Compound; Space group; System; Theory; Remark; Result; measured
Sc3CrS6; R-3; Br_S center, Br doping level: 4.17%; r2SCAN+rVV10; -; "calculated largest Eg near the Fermi energy 0.957 eV; calculated energy gap between occupied and unoccupied states 0.000 eV"; -
Ba4NiO6; R-3c; -; r2SCAN0; -; "calculated largest Eg near the Fermi energy 3.526 eV; calculated energy gap between occupied and unoccupied states 3.526 eV"; -
TaNbV2O10; P1; neutral V vacancy (5-fold site), 28-atom cell; HSE06; doubtful; "calculated largest Eg near the Fermi energy 2.562 eV; calculated energy gap between occupied and unoccupied states 2.562 eV; total spin moment ms of the cell 1 μB; largest local magnetic moment (spin contribution) 0.835 μB"; -
SnGeSi2O8; P-4; neutral O vacancy (next to 1 Si), 24-atom cell; LDA; -; "calculated largest Eg near the Fermi energy 3.575 eV; calculated energy gap between occupied and unoccupied states 3.575 eV"; -
BiB2O4F; P3_2; -; PBE0; -; "calculated largest Eg near the Fermi energy 6.771 eV; calculated energy gap between occupied and unoccupied states 6.771 eV"; band gap = 4.43 eV (powder, 295 K, UV-Vis diffuse reflectance)
ilmenite-type zinc tin trioxide; -; Sc_Sn center, Sc doping level: 25%; WC; -; "calculated largest Eg near the Fermi energy 1.909 eV; calculated energy gap between occupied and unoccupied states 0.000 eV"; undoped ZnSnO3 (R-3): optical gap = 3.7 eV (at an unstated temperature, by optical absorption)
Ga5Al2As3Sb4; Imm2; neutral Al_As center (next to 1 Al and 3 Ga), simulation box of 28 atoms; r²SCAN; -; "calculated largest Eg near the Fermi energy 0.419 eV; calculated energy gap between occupied and unoccupied states 0.000 eV"; -
BaBiBO4; P-1; -; RS-DDH; -; "calculated largest Eg near the Fermi energy 5.026 eV; calculated energy gap between occupied and unoccupied states 5.026 eV"; -
ordered Sn0.25Si0.25Ge0.5; Pmc2_1; -; HSE06; -; "calculated largest Eg near the Fermi energy 0.356 eV; calculated energy gap between occupied and unoccupied states 0.356 eV"; -
In2AlAs3; P6_3mc; neutral As_In center (site 2 of 2), simulation box of 36 atoms; HSE06; -; "calculated largest Eg near the Fermi energy 0.698 eV; calculated energy gap between occupied and unoccupied states 0.698 eV"; -
Cs3RbAu2Sb2; Pm; -; HSE06; -; "calculated largest Eg near the Fermi energy 1.617 eV; calculated energy gap between occupied and unoccupied states 1.617 eV"; -
C2A; Fmmm; -; PBEsol; -; "calculated largest Eg near the Fermi energy 3.455 eV; calculated energy gap between occupied and unoccupied states 3.455 eV"; -
Rb2ZnAsH; P2_1/m; -; evGW@r2SCAN; -; "calculated largest Eg near the Fermi energy 3.095 eV; calculated energy gap between occupied and unoccupied states 3.095 eV"; -
ScCu2InO4; C2/m; -; HSE06; -; "calculated largest Eg near the Fermi energy 2.531 eV; calculated energy gap between occupied and unoccupied states 2.531 eV"; -
InAl3As3Sb; Pm; neutral V_As center (next to 4 Al), simulation box of 32 atoms; HISS; -; "calculated largest Eg near the Fermi energy 0.413 eV; calculated energy gap between occupied and unoccupied states 0.344 eV; total spin moment ms of the cell 1 μB; largest local magnetic moment (spin contribution) 0.141 μB"; -
Ga2AlP2As; Pmm2; In_Al center (next to 2 As and 2 P), substituted fraction x = 1/4; evGW0@PBEsol; -; "calculated largest Eg near the Fermi energy 1.741 eV; calculated energy gap between occupied and unoccupied states 1.741 eV"; -
wolframite-type scandium orthotantalate; -; Y_Sc center, substituted fraction x = 1/4; DD-RSH-CAM; -; "calculated largest Eg near the Fermi energy 7.146 eV; calculated energy gap between occupied and unoccupied states 7.146 eV"; -
Cd5HgSeTe5; P3m1; neutral Te_i center, simulation box of 36 atoms; HSE06; -; "calculated largest Eg near the Fermi energy 1.050 eV; calculated energy gap between occupied and unoccupied states 1.050 eV"; -
rutile germanium(IV) oxide; -; Te_Ge center, substituted fraction x = 1/8; DD-RSH-CAM; -; "calculated largest Eg near the Fermi energy 2.687 eV; calculated energy gap between occupied and unoccupied states 2.687 eV"; undoped GeO2 (rutile, P42/mnm): band gap = 4.6 eV
scandium oxide fluoride; Fddd; neutral V_O center, simulation box of 48 atoms; HSE06; -; "calculated largest Eg near the Fermi energy 4.208 eV; calculated energy gap between occupied and unoccupied states 2.380 eV"; -
magnesium metagermanate ilmenite; -; P_Mg center, substituted fraction x = 1/8; r2SCANh; -; "calculated largest Eg near the Fermi energy 1.975 eV; calculated energy gap between occupied and unoccupied states 1.415 eV; total spin moment ms of the cell 1 μB; largest local magnetic moment (spin contribution) 0.379 μB"; undoped MgGeO3 (Pbca): optical gap = 5.68 eV (polycrystal, 295 K, diffuse reflectance)
Mg4AlNbO8; F-43m; neutral V_Mg center, simulation box of 56 atoms; RS-DDH; -; "calculated largest Eg near the Fermi energy 4.018 eV; calculated energy gap between occupied and unoccupied states 1.544 eV; total spin moment ms of the cell 2 μB; largest local magnetic moment (spin contribution) 0.542 μB"; -
NaAlSe2; I-42d; -; B1WC; -; "calculated largest Eg near the Fermi energy 3.689 eV; calculated energy gap between occupied and unoccupied states 3.689 eV"; -
LiLa2RuO6; P21/c; -; HISS; not the ground state; "calculated largest Eg near the Fermi energy 3.226 eV; calculated energy gap between occupied and unoccupied states 3.226 eV; largest local magnetic moment (spin contribution) 1.944 μB"; ordered moment = 2.2 μB (powder, for Ru, neutron diffraction)